TiSSe (No. 31), on the lattice of SnSSe
functional: r2SCAN+D3(BJ)
lowest Γ-point phonon frequency excluding acoustic modes (imaginary reported as negative): -65.92 1/cm

TiNiCoAl (No. 216), at 8 GPa
functional: PBEsol
lowest Γ-point phonon frequency excluding acoustic modes (imaginary reported as negative): 175.1 1/cm

CsSnCO3F (No. 187)
functional: r2SCAN
lowest Γ-point phonon frequency excluding acoustic modes (imaginary reported as negative): -258.0 1/cm
average high-frequency dielectric constant: 3.557
static refractive index n(0) averaged over directions: 1.886
birefringence (n_e − n_o): -0.133

AgCuIn2Te4 (I-4), at 1 GPa
functional: PET-OMat-S+D3(BJ) (machine-learned potential)
lowest Γ-point phonon frequency excluding acoustic modes (imaginary reported as negative): 27.49 1/cm

3R-TaS2 (R3m)
functional: optPBE-vdW
lowest Γ-point phonon frequency excluding acoustic modes (imaginary reported as negative): 218.2 1/cm

RuPdSi (No. 216)
functional: SOGGA
lowest Γ-point phonon frequency excluding acoustic modes (imaginary reported as negative): 226.5 1/cm

Pd3Cu2Ge (No. 65), -2% uniaxial strain along [010]
functional: PBEsol
lowest Γ-point phonon frequency excluding acoustic modes (imaginary reported as negative): 95.76 1/cm

RbGeH2 (No. 5)
functional: PBEsol
lowest Γ-point phonon frequency excluding acoustic modes (imaginary reported as negative): 54.19 1/cm
average high-frequency dielectric constant: 3.686
static refractive index n(0) averaged over directions: 1.920

Zn6S3Se2Te (No. 156), +1.5% biaxial strain in the (0001) plane
functional: r2SCAN
lowest Γ-point phonon frequency excluding acoustic modes (imaginary reported as negative): 33.05 1/cm

Sr2CuInO3S (No. 129), +1.6% biaxial strain in the (001) plane
functional: PBEsol
lowest Γ-point phonon frequency excluding acoustic modes (imaginary reported as negative): -78.55 1/cm

LiAgPbF6 (P312)
functional: r2SCAN
lowest Γ-point phonon frequency excluding acoustic modes (imaginary reported as negative): -39.22 1/cm

beta-V2O5 (No. 11), -1.2% uniaxial strain along [100]
functional: rVV10
lowest Γ-point phonon frequency excluding acoustic modes (imaginary reported as negative): 89.85 1/cm

Ti2WSi2 (No. 127)
functional: PBEsol
lowest Γ-point phonon frequency excluding acoustic modes (imaginary reported as negative): 92.05 1/cm
phonon-induced electrical resistivity parallel to the basal plane at 300 K: 30.15 micro-ohm cm
c-axis electron-phonon resistivity at 300 K: 33.39 micro-ohm cm
electron-phonon interaction constant lambda: 0.246
electronic mean free path at T = 300 K: 8.120 nm

Hf3N (P6322)
functional: PET-OMat-S (machine-learned potential)
lowest Γ-point phonon frequency excluding acoustic modes (imaginary reported as negative): 84.61 1/cm

V4Ta (No. 166)
functional: PET-MAD-S 1.6 (machine-learned potential)
lowest Γ-point phonon frequency excluding acoustic modes (imaginary reported as negative): 157.6 1/cm

Cs2Rb2NaAg3S4 (No. 42)
functional: r2SCAN
lowest Γ-point phonon frequency excluding acoustic modes (imaginary reported as negative): 34.36 1/cm
average high-frequency dielectric constant: 4.578
static refractive index n(0) averaged over directions: 2.140

Y6MoO12 (No. 148), +1.5% shear strain between [11-20] and [1-100]
functional: PBEsol
lowest Γ-point phonon frequency excluding acoustic modes (imaginary reported as negative): 106.6 1/cm
average high-frequency dielectric constant: 4.917
static refractive index n(0) averaged over directions: 2.217

Mn2AlGe (I4mm), +2% uniaxial strain along [110], other dimensions held
functional: r2SCAN
lowest Γ-point phonon frequency excluding acoustic modes (imaginary reported as negative): 110.3 1/cm

CsCuCdS2 (No. 67)
functional: r2SCAN
lowest Γ-point phonon frequency excluding acoustic modes (imaginary reported as negative): 25.31 1/cm
average high-frequency dielectric constant: 4.544
static refractive index n(0) averaged over directions: 2.132

ordered Mg0.25Zn0.75S (No. 156)
functional: PBEsol
lowest Γ-point phonon frequency excluding acoustic modes (imaginary reported as negative): 47.86 1/cm

MgHg2Zn3Te6 (P3m1)
functional: r2SCAN
lowest Γ-point phonon frequency excluding acoustic modes (imaginary reported as negative): 16.82 1/cm
lattice thermal conductivity (κ_xx + κ_yy + κ_zz)/3 at 300 K: 1.965 W m-1 K-1
lattice thermal conductivity perpendicular to the c axis at 300 K: 2.379 W m-1 K-1
orientation-averaged phonon thermal conductivity at 300 K for isotopically pure material: 1.998 W m-1 K-1

BeCdGe2Bi4 (No. 82), on the lattice of BeCdSn2Bi4
functional: PET-OMat-S (machine-learned potential)
lowest Γ-point phonon frequency excluding acoustic modes (imaginary reported as negative): 36.24 1/cm

CsInCl3 (No. 225)
functional: PBEsol
lowest Γ-point phonon frequency excluding acoustic modes (imaginary reported as negative): -28.93 1/cm

Si (No. 206), -1.2% uniaxial strain along [111]
functional: r2SCAN
remark: metallic, and in good metals electrons carry most of the heat; the lattice part leaves out scattering by electrons, so may be too high
lowest Γ-point phonon frequency excluding acoustic modes (imaginary reported as negative): 174.2 1/cm
lattice thermal conductivity (κ_xx + κ_yy + κ_zz)/3 at 300 K: 33.06 W m-1 K-1
lattice thermal conductivity perpendicular to the c axis at 300 K: 34.01 W m-1 K-1
c-axis lattice thermal conductivity at 300 K: 31.16 W m-1 K-1
orientation-averaged phonon thermal conductivity at 300 K for isotopically pure material: 34.14 W m-1 K-1
experiment: unstrained Si (Ia-3): thermal conductivity = 20 W/(m K) (polycrystal, 300 K, measured total)